Simulation summary

| compound | space group | case | method | remark | result | measured |
|---|---|---|---|---|---|---|
| SnGeSiN4 | Pm | Ga substituting for Sn (site 1 of 2), 1 in 4 | GGA-PBE | doubtful | M_tot per cell 0.217 μ_B; largest single-site spin moment (m_max) 0.122 μ_B | - |
| GaN | - | (10-10) surface plane, film thickness 8.3 Å | GGA-PBEsol | - | electron affinity (EA) 4.11 eV | electron affinity = 4.06 eV ((10-10) face, scanning tunnelling spectroscopy in vacuum) |
| Fe2CoCu | Pmmm | (110) surface, 6.0 Å film | LDA | - | specific surface energy 2.64 J/m² | - |
| K2AgTaS4 | Fddd | (010) surface plane, film thickness 6.8 Å | LDA | doubtful: it includes the strain energy of another functional's geometry | specific surface energy 0.21 J/m² | - |
| In3AlGa2P3As3 | P31m | (10-10) surface plane, film thickness 12.3 Å | HSE06@PBE | - | electron affinity (EA) 3.71 eV | - |
| In3P2As | P3m1 | - | MACE-MPA-0 (machine-learned potential) | - | formation energy -0.23 eV per atom | - |
| WSeTe | P63mc | sheet, 3 layers | rVV10 | - | calculated energy gap 0.17 eV | - |
| KBa | Pm-3m | - | LDA (VWN) | doubtful: it includes the strain energy of another functional's geometry | enthalpy of mixing ΔH_mix with respect to pure Im-3m potassium and Im-3m barium 169.3 meV atom⁻¹ | - |
| GaAl5P6 | Cm | neutral Al vacancy (site 3 of 5), 36-atom cell, from the pure elements | GGA-PBEsol | doubtful | ΔE_f 5.17 eV | - |
| ordered Sn0.5Si0.25Ge0.25O2 | Cmmm | - | GGA-PBEsol | - | calculated energy gap 1.40 eV | - |
| K2NiO2 | I4/mmm | neutral Cu interstitial, -1% biaxial strain in the (001) plane, 25-atom supercell | GGA-PBEsol | - | M_tot per cell 8.999 μ_B; largest single-site spin moment (m_max) 1.193 μ_B | - |
| antifluorite Ir2P | - | (111) surface plane, film thickness 16.1 Å | GGA-PBE | - | mean nearest-neighbour distance 2.402 Å; extent of the slab's atomic coordinates along the surface normal 14.32 Å; minimum nearest-neighbour distance 2.387 Å | - |
| Zn2SSe | P3m1 | neutral Se vacancy (site 2 of 3), 36-atom cell, from the pure elements | PBE+D2 | doubtful: it includes the strain energy of another functional's geometry | ΔE_f 3.54 eV | - |
| Ba2HfPbO6 | P4/mmm | - | GGA-PBEsol | - | mean clamped-ion dielectric constant 5.309 | - |
| ordered W0.5Mo0.5Ge0.5Si1.5 | Amm2 | (010) surface plane, film thickness 9.1 Å | WC | - | density of states N(E) averaged over approximately E_F ± 0.2 eV 0.467 states/eV per atom | - |
| pyrochlore Y2Mn2O7 | - | neutral O monovacancy (next to 4 Y), 44-atom supercell, elemental reference states | GGA-PBEsol | - | ΔE_f 6.32 eV | - |